Computed values

* Cs4Ga2H8ClF (I4/mmm): GGA-PBEsol mean atomic volume 22.7 Å^3/atom
* SnVZrSe6 (Cm): r²SCAN+D3(BJ) DOS near EF (about ±0.2 eV) 0.396 states/eV per atom, near-EF spin polarization 61.29 %, highest spin magnetic moment among all atomic sites 1.439 μ_B
* AlIrCeH2 (P63/mmc), substitutional F impurity at the H site (F_H), 1 out of 12: r²SCAN DOS near EF (about ±0.4 eV) 0.892 states/eV per atom, near-EF spin polarization 50.68 %, highest spin magnetic moment among all atomic sites 0.950 μ_B
* Y2Pt4Ga3Si (P-4m2): r²SCAN+SOC DOS near EF (about ±0.4 eV) 0.407 states/eV per atom
* Al5NiLa3 (P-62m): GGA-PBEsol elastic tensor component C33 104.2 GPa, elastic tensor component C44 63.92 GPa, Poisson's ratio from the Hill-averaged bulk and shear moduli 0.267
* Al3GaIn4Sb8 (Cm), substitutional Ge impurity at the Al site (Ge_Al) (site 3 of 3), 11.1% Ge doping: HSE calculated max. energy gap near EF 0.625 eV, calculated occupied-unoccupied gap 0.000 eV
* AuNbHf (P4/nmm): r²SCAN-L DOS near EF (about ±0.4 eV) 0.777 states/eV per atom
* Zr6NO (P-31c), P substituting for O, 1 in 4: r²SCAN ΔE_sub 3.69 eV
* L12 TiPd3 (Pm-3m): r²SCAN (remark: doubtful: the average over energy may be far from the value at the Fermi level itself, and can even change the other way) DOS near EF (about ±0.4 eV) 0.815 states/eV per atom
* In2MnZr2S6 (C2/m), (010) surface, 5.4 Å film: r²SCAN (remark: not the ground state) magnetization M 0.45 μB per atom
* (10-10)-oriented ZnMg3Ca2 surface (P63/mmc), 15.9 Å thick film: r²SCAN work function Φ 3.15 eV
* LaCu2InO4 (P-3m1), (11-20) surface, 9.0 Å film: r²SCAN+rVV10 surface energy σ 0.77 J/m^2
* CaPb7Se8 (P4/mmm), far pair: HSE (remark: doubtful: it includes the strain energy of another functional's geometry) pair interaction energy (negative = attractive) -0.035 eV
* TiSi2 (P21/m): PET-OMat-S (machine-learned potential) bulk modulus K 129 GPa; vs experimental value: TiSi2 (Fddd): bulk modulus 148.9 GPa (single crystal, Hill average of Nakamura's measured elastic constants)
* (110)-oriented Al4GaCo5 surface (P4/mmm), 6.0 Å thick film: GGA-PBEsol surface energy σ 2.32 J/m^2
* zinc-blende ZnO: HSE length of lattice vector a 4.570 angstrom; vs experimental value: a = 4.463 Å (zinc blende)
* Zn4HgSeTe4 (R3m): TM calculated band gap Eg 0.21 eV
* Si5C7 (Pmm2), As substituting for Si (site 4 of 5), 1 in 20: GFN1-xTB (tight binding) DOS near EF (about ±0.4 eV) 0.116 states/eV per atom
* Br4ICl3 (Imm2): r²SCAN+D3(BJ) (remark: doubtful) hole effective mass (harmonic mean over directions) 1.503 m0
* Ag2AuMg3 (P-3m1), neutral vacancy on the Ag sublattice (V_Ag) (site 1 of 3), relative to the pure elements, supercell of 36 atoms: r²SCAN formation energy 0.31 eV
* Zn6Cd2S5Te3 (P3m1), substitutional Al impurity at the Zn site (Al_Zn) (site 5 of 6), 1 out of 18: r²SCAN+D3(BJ)-ATM (remark: doubtful: it includes the strain energy of another functional's geometry) ΔE_sub 1.00 eV
* Ga3InBa2O8 (R-3m): MACE-MPA-0 (machine-learned potential) E_f -2.00 eV per atom
* ZrGe2N4 (I-42d): WC (remark: doubtful: it includes the strain energy of another functional's geometry) enthalpy of mixing ΔH_mix from the I-43d end members Zr3N4 and Ge3N4 91.09 meV/atom
* Al4RhIr, thin (010)-oriented layer, around 7 Å in thickness, indices relative to the ordered structure's axes, outermost Al exchanged for Pt: DFT-LDA work function Φ 5.28 eV
* Zn5Hg2CdS8 (P3m1), substitutional Sb impurity at the S site (Sb_S) (site 5 of 8), 1 out of 24: HSE calculated max. energy gap near EF 0.972 eV, calculated occupied-unoccupied gap 0.000 eV
* Ge2SnTe4 (C2/m): GGA-PBEsol Debye temperature ΘD from the average sound velocity 169.0 K
* Ga2SeTe2 (Cc): OFR2 calculated smallest direct gap 1.346 eV; vs experimental value: Ga2SeTe2 (defect zincblende, vacancies without long-range order, F-43m): band gap 1.27 eV (optical transmission and reflectance)
* SnTiBa2O6 (Fm-3m), substitutional S impurity at the O site (S_O), 1 out of 24: RS-DDH calculated max. energy gap near EF 3.910 eV, calculated occupied-unoccupied gap 3.910 eV
* (001)-oriented Pd8Pt2Rh surface (C2/m), 5.9 Å thick film: BLYP DOS near EF (about ±0.2 eV) 2.113 states/eV per atom
* (001)-oriented MoZrGe surface (Pnma), 8.3 Å thick film: vdW-DF2 work function Φ 3.92 eV
* Zn4Mg7Ca3 (C2/m), substitutional Cd impurity at the Mg site (Cd_Mg) (3-fold site), 1 out of 21: SevenNet-0 (machine-learned potential) ΔE_sub -0.25 eV
* SnLa4PTe2 (P2/m), neutral vacancy on the La sublattice (V_La) (next to 2 P, 1 Sn and 3 Te), relative to the pure elements, supercell of 32 atoms: GGA-PBEsol formation energy 3.91 eV